First-principles data

[LAK] Ti-Au-Zn compound TiAuZn2 [F-43m], using the TiPdZn2 cell parameters: density of states within about 0.2 eV of the Fermi level = 0.455 states/eV per atom, mean Fermi velocity = 4.368 10⁵ m/s
[M06-HF] ε-InSe [P-6m2], -2% uniaxial strain along [0001]: theoretical smallest direct gap = 5.720 eV [measured: unstrained InSe (P-6m2): band gap 1.31 eV (4 K, near-band-edge photoluminescence peak)]
[r2SCAN] Cu-Al compound Cu2Al3 [P-3m1]: density of states within about 0.2 eV of the Fermi level = 0.215 states/eV per atom, shear modulus (Hill average) = 64.07 GPa, Young's modulus (Hill average) = 162.7 GPa, elastic constant C11 = 212.0 GPa, elastic constant C12 = 85.76 GPa, elastic constant C13 = 51.37 GPa
[PBEsol] rubidium potassium phosphide RbK5P2 [P3m1]: shear modulus (Hill average) = 6.66 GPa, Young's modulus (Hill average) = 17.40 GPa, elastic constant C11 = 25.27 GPa, elastic constant C12 = 14.33 GPa, elastic constant C13 = 5.71 GPa
[HSEsol] Ba2InO3F [P4/nmm]: theoretical band gap = 3.7 eV [measured: band gap 4.28 eV (powder, diffuse reflectance)]
[PBEsol] SiGe [P4322], +2.4% uniaxial deformation along [001]: energy relative to the unstrained cell = 4.169 meV/atom, uniaxial stress, positive in tension = 2.668 GPa
[PET-OMAD-S (machine-learned potential)] strontium lanthanum silicide SrLaSi2 [Cmcm]: lowest optical phonon at the zone centre (negative if imaginary) = 86.31 cm⁻¹
[HSE06] Mn2RuC6As6 [P-31m]: formation energy = 1.2 eV/atom
[r²SCAN+rVV10] tin silver germanide SnAgGe [F-43m]: volume = 23 Å³/atom
[LDA] Zr4CN3 [Cmmm]: density of states within about 0.2 eV of the Fermi level = 0.289 states/eV per atom
[r²SCAN+SOC] Zr-Ru-Zn compound ZrRu2Zn [P4/mmm]: density of states within about 0.2 eV of the Fermi level = 1.054 states/eV per atom, mean Fermi velocity = 3.109 10⁵ m/s
[PBEsol] AlB3N4 [P-4m2], pressure: 12 GPa (remark: without LO-TO splitting): highest zone-center phonon = 1197 cm-1